Calculated properties

Crystal, Space group, Case, Theory, Remark, Calculated band gap E_g [eV], observed
C2H4S2, Pna2_1, applied [010]–[100] shear of +1.5%, r²SCAN+D4, doubtful: the cell may not be fully relaxed, 2.21, -
CuBr3, R-3m, -, TASK, -, 0.00, -
WSSe, P3m1, -, DFT (LDA), -, 0.72, "WSSe (R3m): optical gap 1.84 eV (film, 1 layer, photoluminescence band centre)"
Ga3Al2P4Sb, Cm, -, DFT-HSE06, -, 1.43, -
ordered Ti0.75Zr0.25O2, P-42m, -, DFT-HSE06, -, 4.10, -
Sn2Pt3S5Se5, P3m1, at 8 GPa, DFT (LDA), -, 0.00, -
ZrSn2PtS8, P3m1, +2% uniaxial strain along [1-100], rev-vdW-DF2, -, 0.49, -
LiGeBiS3, P3m1, -, DFT-HSE06, -, 1.58, -
PtPdSi4, R-3m, -, HSE03, -, 0.00, -
Cr3C2, Pnma, -, DFT-HSE06, -, 0.00, "band gap 0 eV (metallic, no gap)"
Ca3YNP2, Immm, -0.75% uniaxial strain along [001], DFT-HSE06, -, 1.36, -
SnGeSSe, Pm, applied [100]–[001] shear of +0.75%, DFT-HSE06, -, 0.69, -
Hf3InC, Cmcm, -, DFT-r2SCAN, -, 0.00, -
Pb2SiGe2, R3m, cell parameters taken from Sn2SiGe2, TASK, -, 0.00, -
TiAu2Ga, P4/mmm, -, PBEsol+SOC, -, 0.00, -
Ba3ScAlO6, I4mm, -, DFT-HSE06, -, 3.36, -